Computed values

| Formula | Space group | System | Functional | Remark | Result | measured |
|---|---|---|---|---|---|---|
| hanawaltite (Hg7O3Cl2) | - | +1% isotropic strain within the (001) plane | HSE06 | - | length of lattice vector a 6.624 Å; lattice parameter b 11.90 Å; length of lattice vector c 14.50 Å; calculated density 8.850 g/cm^3; nearest-neighbor distance averaged over all atoms 2.237 Å; minimum distance from O to its nearest neighbors 2.029 Å | Hg7O3Cl2 (Pbcm): a = 6.471, b = 11.796, c = 13.89 Å (diffraction, on the paper's own axes) |
| tetragonal Zr2CoPtCu2Al2 | #115 | - | MACE-MPA-0 (machine-learned potential) | - | atomic volume 15 Å^3/atom | - |
| hexagonal Nb3In | #194 | - | GGA-PBEsol | - | atomic volume 18 Å^3/atom | Nb3In (Pm-3n): volume = 18.64 Å³/atom (diffraction) |
| triclinic C7H7ClN2O | #2 | - | rVV10 | doubtful | CBM effective mass 2.77 m_0 | - |
| hexagonal ordered YTe0.5S0.5 | #194 | - | HSE03 | without LO-TO splitting | highest optical phonon frequency at Γ 315 cm-1 | - |
| orthorhombic Mn3FeV2Al2 | #69 | - | PBEsol+DMFT | - | highest long-lived on-site d-electron moment in the paramagnetic (PM) phase 0.844 μ_B; largest instantaneous d-shell magnetic moment 2.078 μ_B; mass enhancement factor 1.874 | - |
| orthorhombic VTe | #63 | - | WC | - | largest atomic spin magnetic moment 1.851 μ_B | - |
| orthorhombic ScGe2 | #63 | - | rSCAN | - | computed band gap 0.0 eV | band gap = 0 eV (a metal, no gap) |